With rVV10, we obtain for YScGaN$_3$ in P3m1 (-1.5% isotropic strain within the (0001) plane) an electron band mass of 0.36 mₑ. With DFT-PBEsol, we obtain for ZnSiN$_2$ in R3m an electron band mass of 0.23 mₑ. With DFT-PBE, we obtain for villiaumite (NaF) an electron band mass of 0.56 mₑ. Calculations on tetragonal rutile SnO$_2$ (under 8 GPa pressure) with revPBE+D3 yield an electron band mass of 0.16 mₑ. As measured, SnO2 (P42/mnm) at ambient pressure has an electron mass of 0.3 m_e (density-of-states). Calculations on Sc2InN3 in I4/mmm (-0.75% biaxial strain in the (001) plane) with DFT (LDA) (remark: doubtful) yield an electron band mass of 0.26 mₑ. Calculations on BeTe in F-43m (+1% uniaxial strain along [111]) with TASK yield an electron band mass of 0.35 mₑ. Calculations on hafnon (HfSiO$_4$) with DFT-r2SCAN (remark: doubtful) yield an electron band mass of 9.15 mₑ. With SCAN, we obtain for Y$_2$InN$_3$ in P-3m1 an electron band mass of 0.44 mₑ. Calculations on half-Heusler TaFeSb in F-43m with DFT-PBEsol yield an electron band mass of 0.34 mₑ. Calculations on ZnTe in F-43m (+2% [111] uniaxial strain) with PBE+D3 yield an electron band mass of 0.08 mₑ. When unstrained ZnTe (F-43m) is measured, the electron mass is 0.13 m_e. Calculations on c-BP (under 10 GPa pressure) with DFT-PBE yield an electron band mass of 0.31 mₑ. In experiments on BP (zincblende, F-43m) at ambient pressure, the electron mass is 0.67 m_e (300 K). With DFT-r2SCAN, we obtain for InB$_3$N$_4$ in P-43m (-0.75% isotropic strain within the (001) plane) an electron band mass of 0.84 mₑ. With DFT-PBEsol, we obtain for Cs2SnBr5Cl in I4mm an electron band mass of 0.37 mₑ. With WC, we obtain for rock-salt SrTe in Fm-3m an electron band mass of 0.33 mₑ. Calculations on ZrSiC2 in P3m1 with DFT-r2SCAN (remark: doubtful) yield an electron band mass of 0.26 mₑ. With DFT-PBEsol, we obtain for Lu$_2$InN$_3$ in P-3m1 an electron band mass of 0.38 mₑ.